Simulation summary

Calculations on GeSi3C6 in Cm with AM05 (remark: doubtful: it includes the strain energy of another functional's geometry) yield a formation energy of 0.5 eV per atom.
Calculations on tetragonal TaAs in I41md, no. 109 with DFT (PBE) (remark: doubtful: it includes the strain energy of another functional's geometry) yield a formation energy of -0.5 eV per atom.
In experiments on NbSn0.3333 (alloy, Pm-3n), the formation enthalpy is -21.59 kJ/mol (298 K, Knudsen effusion mass spectrometry at high temperature). Calculations on cubic SnNb3 in Pm-3m, no. 221 with SCAN yield a formation energy of -0.2 eV per atom.
Calculations on Ti3Nb3Al2C4 in P-3m1 with RPBE (remark: doubtful: it includes the strain energy of another functional's geometry) yield a formation energy of -0.7 eV per atom.
Calculations on cubic AgNi in Pm-3m, no. 221 with DFT (PBE) yield a formation energy of 0.3 eV per atom.
With DFT (PBEsol), we obtain for trigonal Zn3Hg3S5Se in P3m1, no. 156 a formation energy of -0.4 eV per atom.
Calculations on hexagonal WTaCN in P-6, no. 174 with r2SCAN meta-GGA yield a formation energy of -0.5 eV per atom.
Calculations on Y3AlO6 in R-3 with LAK (remark: doubtful: it includes the strain energy of another functional's geometry) yield a formation energy of -3.6 eV per atom.
Calculations on tetragonal TcOsO6 in P4/mmm, no. 123 with DFT-LDA (remark: doubtful: it includes the strain energy of another functional's geometry) yield a formation energy of -1.6 eV per atom.
With DFT (PBEsol), we obtain for tetragonal HgPbSSe in P4/mmm, no. 123 a formation energy of -0.3 eV per atom.
In the lab, InCuTe2 (I-42d) shows a formation enthalpy of -107.1 kJ/mol. Calculations on CuAu-type InCuTe2 with rev-vdW-DF2 yield a formation energy of -0.2 eV per atom.
Calculations on tetragonal Zr2BaCaO6 in P4/mmm, no. 123 with MACE-MPA-0 (machine-learned potential) yield a formation energy of -3.3 eV per atom.
Calculations on monoclinic ordered PtGe0.5Si0.5 in P21, no. 4 with DFT-LDA (remark: doubtful: it includes the strain energy of another functional's geometry) yield a formation energy of -0.4 eV per atom.
With r2SCAN+D4, we obtain for Li3SI in R3 a formation energy of -1.5 eV per atom.
With rev-vdW-DF2, we obtain for trigonal V2Si3C3Sn2 in P3m1, no. 156 a formation energy of 0.5 eV per atom.
Calculations on Co3Ni2Si10 in I4/mmm with WC (remark: doubtful: it includes the strain energy of another functional's geometry) yield a formation energy of -0.5 eV per atom.
With MS2, we obtain for hexagonal ReZrS2Se2 in P-6m2, no. 187 (remark: doubtful: it includes the strain energy of another functional's geometry) a formation energy of -0.7 eV per atom.
With DFT (PBE), we obtain for an ultrathin sheet of TaWS2Se2 a formation energy of -0.8 eV per atom.
Calculations on tetragonal Ca4CCl4 in I4/mmm, no. 139 with DFT (PBEsol) yield a formation energy of -1.6 eV per atom.
With DFT-LDA, we obtain for trigonal ReSeTe in P-3m1, no. 164 (remark: doubtful: it relaxed to a cell whose proportions differ from the given one's by over 8%) a formation energy of 0.0 eV per atom.
Calculations on tetragonal MnCdSe2 in I41/amd, no. 141 with DFT (PBE) yield a formation energy of -0.4 eV per atom.
With PET-OMAD-S (machine-learned potential), we obtain for monoclinic ZrSi5Ge5C in Cm, no. 8 a formation energy of 0.0 eV per atom.
Calculations on Sr2RuSnO6 in P4/mbm with DFT (PBE) (remark: doubtful) yield a formation energy of -2.1 eV per atom.
With DFT (PBE), we obtain for rhombohedral ZnAlInO4 in R3m, no. 160 (remark: doubtful: it includes the strain energy of another functional's geometry) a formation energy of -2.0 eV per atom.
Experiment gives BN (hexagonal, P63/mmc) a formation enthalpy of -254.4 kJ/mol (298 K). Calculations on cubic BN in Fm-3m, no. 225 with DFT-LDA yield a formation energy of 0.1 eV per atom.
With r2SCAN+rVV10, we obtain for hexagonal VReS2Se2 in P-6m2, no. 187 (remark: doubtful: it includes the strain energy of another functional's geometry) a formation energy of -0.6 eV per atom.
Calculations on YNbO4 in P2/c (started as Pc) with DFT (PBE) (remark: doubtful: it includes the strain energy of another functional's geometry) yield a formation energy of -3.2 eV per atom.
Calculations on triclinic Li2H6SeSO10 in P1, no. 1 with DFT (PBEsol) yield a formation energy of -1.3 eV per atom.
With DFT-LDA, we obtain for orthorhombic GaMn2CrN in Pmm2, no. 25 a formation energy of -0.5 eV per atom.
With DFT (PBE), we obtain for cubic IrFeVGe in F-43m, no. 216 (remark: not the ground state) a formation energy of -0.2 eV per atom.
Calculations on orthorhombic TaHfSi4 in Pmma, no. 51 with r2SCAN meta-GGA (remark: doubtful: it includes the strain energy of another functional's geometry) yield a formation energy of -0.4 eV per atom.
Calculations on rhombohedral HfFe2CaO6 in R32, no. 155 with WC (remark: doubtful: it includes the strain energy of another functional's geometry) yield a formation energy of -2.4 eV per atom.